{"compound": "MnBiSe2I", "space_group": "C2/m", "system": "Si(Bi), Si doping level: 16.7%", "method": "DFT-r2SCAN", "remark": "not the ground state", "unit-cell edge length a [angstrom]": 13.54, "lattice parameter b [angstrom]": 4.070, "unit-cell parameter c [angstrom]": 10.26, "doped-site bond distance d_avg, averaged over the 5 nearest neighbours [angstrom]": 2.795, "change in average atomic volume [%]": -0.161}
{"compound": "NaYP2O7", "space_group": "P21", "method": "DFT-PBEsol", "unit-cell edge length a [angstrom]": 7.064, "lattice parameter b [angstrom]": 5.367, "unit-cell parameter c [angstrom]": 8.693}
{"compound": "Ti6Ga2C", "space_group": "P4/mmm", "method": "DFT-r2SCAN", "unit-cell edge length a [angstrom]": 4.128, "unit-cell parameter c [angstrom]": 7.977}
{"compound": "Ni5AlSe2", "space_group": "I4/mmm", "method": "r2SCAN+D3(BJ)", "unit-cell edge length a [angstrom]": 3.534, "unit-cell parameter c [angstrom]": 18.16, "mass density [g/cm^3]": 7.003, "mean nearest-neighbour distance [angstrom]": 2.350, "mean layer spacing [angstrom]": 9.082}
{"compound": "ScGaAl", "space_group": "Pnma", "method": "DFT-r2SCAN", "unit-cell edge length a [angstrom]": 6.666, "lattice parameter b [angstrom]": 4.063, "unit-cell parameter c [angstrom]": 7.962, "mass density [g/cm^3]": 4.363, "mean nearest-neighbour distance [angstrom]": 2.638, "separation of the closest pair of atoms [angstrom]": 2.539}
{"compound": "TaAs", "space_group": "I41md", "system": "Bi substituting for As, 1 in 18", "method": "DFT-r2SCAN", "unit-cell edge length a [angstrom]": 3.458, "unit-cell parameter c [angstrom]": 11.81, "doped-site bond distance d_avg, averaged over the 6 nearest neighbours [angstrom]": 2.753, "change in average atomic volume [%]": 1.724}
{"compound": "Pd5Se4", "space_group": "P21/c", "method": "DFT-r2SCAN", "unit-cell edge length a [angstrom]": 6.672, "lattice parameter b [angstrom]": 4.643, "unit-cell parameter c [angstrom]": 11.19}
{"compound": "Y4SeS4", "space_group": "P-1", "method": "DFT-r2SCAN", "unit-cell edge length a [angstrom]": 3.947, "lattice parameter b [angstrom]": 6.888, "unit-cell parameter c [angstrom]": 8.798, "mass density [g/cm^3]": 4.264, "mean nearest-neighbour distance [angstrom]": 2.722, "mean interatomic distance between selenium and its 6 nearest neighbouring atoms [angstrom]": 2.883}
{"compound": "GdCuCd", "space_group": "P-62m", "method": "DFT-PBEsol", "unit-cell edge length a [angstrom]": 7.375, "unit-cell parameter c [angstrom]": 3.900, "mass density [g/cm^3]": 9.037, "mean nearest-neighbour distance [angstrom]": 2.803, "separation of the closest pair of atoms [angstrom]": 2.679}
{"compound": "SrO2", "space_group": "Cmcm", "system": "Mg(Sr), Mg doping level: 25%", "method": "DFT-HSE06", "unit-cell edge length a [angstrom]": 4.188, "lattice parameter b [angstrom]": 8.221, "unit-cell parameter c [angstrom]": 4.890, "doped-site bond distance d_avg, averaged over the 8 nearest neighbours [angstrom]": 2.397, "change in average atomic volume [%]": -19.58}
{"compound": "CrB-type MnB", "system": "Re(Mn), 1 of 12 replaced", "method": "DFT-r2SCAN", "unit-cell edge length a [angstrom]": 3.001, "lattice parameter b [angstrom]": 7.742, "unit-cell parameter c [angstrom]": 2.957, "doped-site bond distance d_avg, averaged over the 7 nearest neighbours [angstrom]": 2.230, "change in average atomic volume [%]": 2.962}
{"compound": "CuAl2-type Ta2Ni", "space_group": "I4/mcm", "method": "DFT-r2SCAN", "unit-cell edge length a [angstrom]": 6.190, "unit-cell parameter c [angstrom]": 4.839, "mass density [g/cm^3]": 15.07, "mean nearest-neighbour distance [angstrom]": 2.556, "mean interatomic distance between nickel and its 10 nearest neighbouring atoms [angstrom]": 2.584, "measured": "a = 6.216, c = 4.872 Å (diffraction)"}
{"compound": "Ti2TaMoAl8", "space_group": "Pm", "method": "DFT-r2SCAN", "unit-cell edge length a [angstrom]": 3.899, "lattice parameter b [angstrom]": 7.869, "unit-cell parameter c [angstrom]": 6.393, "mass density [g/cm^3]": 5.231, "mean nearest-neighbour distance [angstrom]": 2.683, "mean interatomic distance between molybdenum and its 12 nearest neighbouring atoms [angstrom]": 2.817}
{"compound": "Ta4InC3", "space_group": "P63/mmc", "system": "Pb substituting for In, 16.7% Pb", "method": "DFT-r2SCAN", "unit-cell edge length a [angstrom]": 3.154, "unit-cell parameter c [angstrom]": 24.89, "doped-site bond distance d_avg, averaged over the 12 nearest neighbours [angstrom]": 3.107, "change in average atomic volume [%]": 0.358}
{"compound": "NbAl17", "space_group": "R3m", "method": "DFT-r2SCAN", "unit-cell edge length a [angstrom]": 8.420, "unit-cell parameter c [angstrom]": 14.05}
{"compound": "Gd3Cu3Sb4", "space_group": "I-43d", "method": "DFT-PBEsol", "unit-cell edge length a [angstrom]": 9.494}
{"compound": "h-BN", "space_group": "P63/mmc", "system": "Ga(B), Ga doping level: 5.56%", "method": "r2SCAN+rVV10", "unit-cell edge length a [angstrom]": 2.520, "unit-cell parameter c [angstrom]": 6.600, "doped-site bond distance d_avg, averaged over the 3 nearest neighbours [angstrom]": 1.788, "change in average atomic volume [%]": 2.742}
{"compound": "KCuBi2S4", "space_group": "P21", "system": "Ag(Cu), 1 of 4 replaced", "method": "DFT-r2SCAN", "unit-cell edge length a [angstrom]": 4.051, "lattice parameter b [angstrom]": 14.51, "unit-cell parameter c [angstrom]": 7.203, "doped-site bond distance d_avg, averaged over the 4 nearest neighbours [angstrom]": 2.585, "change in average atomic volume [%]": 2.064}
{"compound": "MgTi4InN2", "space_group": "P-6m2", "system": "F(N), 1 of 8 replaced", "method": "DFT-r2SCAN", "unit-cell edge length a [angstrom]": 3.064, "unit-cell parameter c [angstrom]": 14.36, "doped-site bond distance d_avg, averaged over the 6 nearest neighbours [angstrom]": 2.265, "change in average atomic volume [%]": 0.600}
{"compound": "rhombohedral LaGaO3", "space_group": "R-3c", "system": "Sb substituting for Ga, 1 in 6", "method": "DFT-HSE06", "unit-cell edge length a [angstrom]": 5.599, "unit-cell parameter c [angstrom]": 13.90, "doped-site bond distance d_avg, averaged over the 6 nearest neighbours [angstrom]": 2.234, "change in average atomic volume [%]": 6.905}
{"compound": "Si2CGe", "space_group": "Pmc21", "method": "DFT-r2SCAN", "unit-cell edge length a [angstrom]": 3.454, "lattice parameter b [angstrom]": 6.091, "unit-cell parameter c [angstrom]": 11.43}
{"compound": "Ba10Bi4O3", "space_group": "I4/mmm", "system": "Pb(Bi) (9-fold site), 1 of 8 replaced", "method": "DFT-r2SCAN", "unit-cell edge length a [angstrom]": 5.398, "unit-cell parameter c [angstrom]": 40.62, "doped-site bond distance d_avg, averaged over the 9 nearest neighbours [angstrom]": 3.713, "change in average atomic volume [%]": 0.938}
{"compound": "Sn3PtS3Se5", "space_group": "P3m1", "system": "Sb(Sn) (site 2 of 3), 1 of 9 replaced", "method": "r2SCAN+rVV10", "unit-cell edge length a [angstrom]": 3.739, "unit-cell parameter c [angstrom]": 23.70, "doped-site bond distance d_avg, averaged over the 6 nearest neighbours [angstrom]": 2.697, "change in average atomic volume [%]": 0.423}
{"compound": "Ga4Al2As5Sb", "space_group": "P1", "system": "Se(As) (site 2 of 5), 1 of 10 replaced", "method": "DFT-r2SCAN", "unit-cell edge length a [angstrom]": 4.125, "lattice parameter b [angstrom]": 6.675, "unit-cell parameter c [angstrom]": 10.71, "doped-site bond distance d_avg, averaged over the 4 nearest neighbours [angstrom]": 2.599, "change in average atomic volume [%]": 1.348}